- InAlSb2 in P-4m2, at 4 GPa: LDA lattice constant a 4.334 Å, lattice constant c 6.102 Å, density 5.582 g/cm³, mean distance to the nearest neighbour 2.623 Å, shortest distance from Al to its first shell of neighbours 2.594 Å, longest distance from Al to its first shell of neighbours 2.594 Å
- Au3RbS2 in C2/m: PBE volume 30 Å³ per atom
- ordered InSb0.75P0.25 in P-43m, constrained to the In4As3P lattice: r²SCAN calculated band gap 0.6 eV
- magnesium peroxide in I41/amd: LAK calculated band gap 0.0 eV; vs measured: MgO2 (Pa-3): optical gap = 4.41 eV (nanostructure, UV-Vis absorption)